r2SCAN+D3(BJ)-ATM predicts that WMoS4 [P-6m2, no. 187] has a calculated Eg of 1.0 eV. Measurements on WMoS4 (alloy, P63/mmc) find a band gap of 1.4 eV (photoluminescence at ambient conditions).
LAK gives the cesium hexachlorogermanate (111) surface [Fm-3m, no. 225] (11.4 Å film) a calculated Eg of 3.0 eV.
DFT-HSE06 predicts that Al6O [R-3m, no. 166] has a calculated Eg of 0.0 eV.
HSE06@PBE predicts that ZrO2 [Pca21] has a calculated Eg of 6.0 eV. Measurements on ZrO2 (phase not stated) find a band gap of 5.68 eV.
DFT-PBE predicts that the lithium hexafluoroaurate (10-10) surface [R-3, no. 148] (5.8 Å film) has a calculated Eg of 0.5 eV.
PBE+D3 predicts that Cu3Al2InO6 [C2/m] has a calculated Eg of 1.2 eV.
DFT (LDA) gives the AgPd2AuSn2 (10-10) surface [P-3m1, no. 164] (12.1 Å film) a calculated Eg of 0.0 eV.
DFT (LDA) predicts that Hg2Zn3S4Se [Imm2] has a calculated Eg of 0.4 eV.
DFT-PBE predicts that the Sc3GaN4 (100) surface [I4/mmm, no. 139] (11.2 Å film) has a calculated Eg of 0.9 eV.
r2SCANh predicts that Na2TaNbO6 [R3, no. 146] has a calculated Eg of 5.5 eV.
DFT (LDA) gives Pb2ZrNbO6 [Fm-3m] a calculated Eg of 0.0 eV.
TPSS gives the rubidium auride (110) surface [Pm-3m, no. 221] (8.9 Å film) a calculated Eg of 1.0 eV.
GW (G₀W₀@PBEsol) predicts that zinc-blende AlP [F-43m] has a calculated Eg of 2.2 eV. Experimentally, it has a band gap of 2.43 eV (zinc blende, 298 K).
DFT-HSE06 predicts that Bi2Se2IBr [Pmn2_1, no. 31] has a calculated Eg of 2.2 eV.
PBE0@PBE gives the In2AlP2As (010) surface [Cm, no. 8] (10.3 Å film) a calculated Eg of 2.4 eV.
DFT-PBE gives InAl3Ga2N6 [Cm] a calculated Eg of 2.0 eV.